Calculated properties

TaHfGe [P4/nmm, no. 129] was studied in HISS, where its computed band gap equals 0.0 eV.
Within r²SCAN, Sr2AgAu3Al6 [P-6m2] is found to have a computed band gap of 0.0 eV.
Within r²SCAN, TaTiCSi [Pmm2, no. 25] is found to have a computed band gap of 0.0 eV.
WV4C4 [I4/m, no. 87] was studied in SG4, where its computed band gap equals 0.0 eV.
Within rVV10, Al2S2ClBr [Cm, no. 8] is found to have a computed band gap of 3.1 eV.
CuAgB2S2Se2 [C2] (-1.6% biaxial strain in the (010) plane) was studied in r²SCAN, where its computed band gap equals 1.9 eV.
Within DD-RSH-CAM, bismuthinite (bismuth sulfide) [Pnma, no. 62] (+2.4% shear deformation between [010] and [100]) is found to have a computed band gap of 2.1 eV. Measurements on unstrained Bi2S3 (orthorhombic, Pnma) find a band gap of 1.3 eV.
Within DFT-LDA, AlInZnO4 [Imma, no. 74] is found to have a computed band gap of 2.2 eV.
wurtzite gallium phosphide [P63mc, no. 186] was studied in r²SCAN, where its computed band gap equals 1.7 eV. In experiments on GaP (wurtzite, P63mc), the band gap is 2.13 eV (nanostructure, 4 K).
Within HSE, ordered Zn0.4Mg0.6Te [I-4m2, no. 119] is found to have a computed band gap of 2.6 eV.
lead dioxide (PbO2) [I41/amd, no. 141] was studied in GGA-PBEsol, where its computed band gap equals 0.0 eV. Experiment gives PbO2 (β, P42/mnm) an optical gap of 1.7 eV.
Within HSE, PdTi2Mg2 [I4/mmm, no. 139] is found to have a computed band gap of 0.0 eV.
Within AM05, Au2MgBa [R-3m, no. 166] is found to have a computed band gap of 0.0 eV.
NaK3N4F2 [Cm, no. 8] was studied in HSE, where its computed band gap equals 0.0 eV.
C15 NbCr2 [Fd-3m] (-1.6% uniaxial strain along [001]) was studied in HISS+SOC, where its computed band gap equals 0.0 eV.
Ga5P3As2 [Imm2] (on the lattice of In5P3As2) was studied in MVS, where its computed band gap equals 0.8 eV. As measured, unstrained GaAs0.4P0.6 (alloy, F-43m) has a band gap of 2.1 eV (300 K).
LaRuC2 [Amm2] (on the lattice of LaCoC2) was studied in HSE, where its computed band gap equals 0.0 eV.
Within HSE, ZnCdMgSe3 [P63mc, no. 186] is found to have a computed band gap of 2.1 eV.
Cu2GaAlS2Se2 [C2] was studied in HSE, where its computed band gap equals 2.2 eV.
CuNiSb [P4/nmm] (on the lattice of RhNiSb) was studied in vdW-DF2, where its computed band gap equals 0.0 eV.
MgSO4 [Cmcm] was studied in HSE, where its computed band gap equals 7.9 eV.
Within HSE, Pb3MgSe2Te2 [R3m] (+2% biaxial strain in the (10-10) plane, other dimensions held) is found to have a computed band gap of 1.0 eV.
Within r²SCAN+D3(BJ), PtSSe [R-3m] (+5.4% shear strain between [1-100] and [0001]) is found to have a computed band gap of 0.3 eV.
Pt2RhRu [P4/mmm, no. 123] was studied in BEEF-vdW, where its computed band gap equals 0.0 eV.
Within optB88-vdW, Ba3GeN [Pm-3m] is found to have a computed band gap of 0.0 eV.
VTaHfC2 [C2, no. 5] was studied in r²SCAN+D3(BJ), where its computed band gap equals 0.0 eV.
Within HSE12, AlBAsSb [Pmm2] (remark: doubtful) is found to have a computed band gap of 0.3 eV.
Al2MgCa [Fm-3m, no. 225] was studied in r²SCAN, where its computed band gap equals 0.0 eV.
BiYO2S [P3m1, no. 156] was studied in HSE, where its computed band gap equals 3.3 eV.
TaVGa [Imma] (-1% biaxial strain in the (100) plane) was studied in HSE12s, where its computed band gap equals 0.0 eV.
CaC2-type barium peroxide (+3% shear deformation between [001] and [110]) was studied in WC, where its computed band gap equals 2.2 eV.
Ni2LuGe2 [Fmmm, no. 69] was studied in PBEsol+DMFT, where its computed band gap equals 0.0 eV.